Computed values

α-tin(II) sulfide [Pnma, no. 62] by HSE06+D3 → theoretical direct gap Eg^dir 1.20 eV [experimental value: smallest direct gap 1.3 eV (orthorhombic, approximate)]
In2Li2S6Si [Cc, no. 9], based on the r2SCAN crystal structure by r2SCAN0 → theoretical direct gap Eg^dir 4.22 eV [experimental value: band gap 3.61 eV]
CsHgSe3Y [Cmcm, no. 63] by rVV10 → theoretical direct gap Eg^dir 1.19 eV [experimental value: band gap 2.54 eV (single crystal, (001) face, single-crystal optical absorption)]
calciotantite (CaO11Ta4), based on the r2SCAN crystal structure by G0W0@r2SCAN → theoretical direct gap Eg^dir 5.60 eV [experimental value: band gap 4.4 eV (powder)]
sulvanite Cu3S4V [P-43m, no. 215], based on the r2SCAN crystal structure by PBE0 → theoretical direct gap Eg^dir 3.10 eV
rock-salt strontium sulphide, structure from r2SCAN with the rVV10 vdW correction by r2SCAN0 → theoretical direct gap Eg^dir 4.93 eV [experimental value: smallest direct gap 4.83 eV (NaCl type, single crystal, 2 K, direct gap at X point)]
rock-salt RbCl [Fm-3m], on the r2SCAN+rVV10 structure by an optimally tuned hybrid with spin-orbit coupling → theoretical direct gap Eg^dir 8.88 eV [experimental value: band gap 8.5 eV]
AgCs2F4 [Cmce, no. 64] by PBE0 → theoretical direct gap Eg^dir 4.11 eV